[r2SCAN+rVV10] (011) Y2In12Sn10PTe23 surface (Imm2): γ_surf = 0.39 J m⁻²
[DFT (r2SCAN)] Au2NiAl (P4mm): modulus of rigidity (G) = 33 GPa, Young modulus = 94 GPa
[DFT (r2SCAN)] CuMnS2 (Pnma): ρ_calc = 4.33 g/cm3, formation energy ΔEcp relative to the most competing phases = 20 meV/atom, cohesive energy Ec = 3.95 eV/atom, DOS(EF) = 0.13 per eV per atom
[DFT (r2SCAN)] Sc6ReN8 (Fm-3m): volume per atom = 11.7 A^3/atom
[DFT (r2SCAN)] IrCu2Zn (P21/m), NSP calculation: volume per atom = 12.6 A^3/atom
[DFT (r2SCAN)] lead metaborate (R3c): magnetization M = 0.00 μB/atom
[DFT (r2SCAN)] (121) MgTi3O7 surface (P-1): γ_surf = 1.03 J m⁻²
[r2SCAN, against HSE06's band edges] Li3PaSe4 (P2/c), As on Se's site: donor transition level below the conduction band minimum = 1.43 eV, trap depth of the deepest defect level, relative to the nearest band edge = 0.82 eV, dopant acceptor level above the VBM = 0.82 eV
[DFT (r2SCAN)] Sc2CI (P63/mmc): modulus of rigidity (G) = 60 GPa, Young modulus = 145 GPa
[HSE06+D3] indium monochloride (Cmcm): volume per atom = 28.1 A^3/atom; vs experiment: InCl (P213): volume = 29.56 Å³/atom (diffraction)
[DFT (r2SCAN)] (10-14) GaCr(BO3)2 surface (R-3), on: cation: ΔE_ads(H2O) at a metal/metalloid cation site = -1.52 eV, ΔE_ads(NH3) at a metal/metalloid cation site = -1.79 eV, adsorption energy difference (H2O minus NH3) at a metal or metalloid cation site = 0.27 eV
[hybrid DFT (HSE06)] Sr3Lu(BO3)3 (P63mc): magnetization M = 0.00 μB/atom